Simulation summary

When RhCu (P-6m2) is calculated with PET-OMat-S (machine-learned potential), the mean atomic volume is 13.2 Å^3/atom.
When trigonal CoFePt (P3m1) is calculated with MACE-MPA-0 (machine-learned potential), the lowest optical phonon frequency at Γ (imaginary shown as negative) is 83.21 1/cm.
When AuBiSe2 (P3m1) is calculated with DFT (PBEsol), the a-axis length is 4.336 Å, the lattice parameter c is 7.048 Å, the volumetric mass density is 8.157 g/cm3 and the average distance from each atom to its closest neighbor is 2.705 Å.
When orthorhombic N3NbTiV (Imm2) (+3% uniaxial strain along [100], other dimensions held) is calculated with DFT (PBE), the N(E) within ~0.2 eV of E_F is 0.610 states/eV per atom, the spin polarisation near the Fermi level is 22.42 %, the largest local magnetic moment (spin contribution) is 0.991 μ_B, the strain energy is 11.96 meV/atom and the uniaxial normal stress (compression negative) is 12.46 GPa.
We ran DFT (PBEsol) on AlBN2 (P3m1) (-2% biaxial strain in the (0001) plane) and found that its computed lowest direct bandgap is 5.043 eV.
We ran MACE-MPA-0 (machine-learned potential) on tetragonal Ba2O6PbTi (P4/mmm) and found that its mean atomic volume is 14.8 Å^3/atom.
When monoclinic BrCs2IO6 (Cm) (-3% biaxial strain in the (001) plane, other dimensions held) is calculated with SevenNet-0 (machine-learned potential), the strain energy is 4.734 meV/atom and the mean in-plane stress σ_∥ (positive = tensile) is -1.288 GPa.
We ran DFT (PBEsol) on tetragonal BaMnSb2 (I4/mmm) (+0.75% uniaxial strain along [110]) and found that its magnetic moment per atom is 0.00 μB/atom.
When trigonal MoReS2Te2 (P3m1) is calculated with DFT-LDA (remark: doubtful: it includes the strain energy of another functional's geometry), the formation energy from the elements is -0.38 eV per atom.
We ran DFT (PBEsol) on GeSi7 (Cm) (at 1.5 GPa) and found that its computed lowest direct bandgap is 0.797 eV.
When trigonal GaNPSb (P3m1) is calculated with DFT (PBEsol), the formation energy from the elements is -0.01 eV per atom.
We ran DFT-LDA on InGaAlP3 (P3m1) and found that its Hill shear modulus is 44.72 GPa, its Young's modulus E in the Hill approximation is 113.5 GPa, its elastic stiffness coefficient c11 is 147.5 GPa, its elastic stiffness coefficient c12 is 50.80 GPa and its elastic stiffness coefficient c13 is 43.68 GPa.
When a free-standing 2D crystal of P is calculated with MACE-MPA-0 (machine-learned potential) (remark: doubtful: it relaxed to a cell whose proportions differ from the given one's by over 8%), the mean in-plane stiffness (2D Young's modulus) is 55.12 N/m.
We ran DFT (PBE) on monoclinic AlIn3P4 (Cm) (-2.4% uniaxial strain along [001]) and found that its computed band-gap energy is 0.96 eV. In experiments on AlIn3P4 (alloy, P63mc), the band gap is 2.05 eV (nanostructure, 300 K, cathodoluminescence).
We ran DFT (PBEsol) on monoclinic Al6NbW (C2/m) (at 8 GPa) and found that its N(E) within ~0.2 eV of E_F is 0.400 states/eV per atom.
We ran GFN1-xTB (tight binding) on monoclinic HgPb6Se8Zn (P2/m) (-1.2% biaxial strain in the (001) plane) and found that its strain energy is 1.981 meV/atom and its mean in-plane stress σ_∥ (positive = tensile) is -1.044 GPa.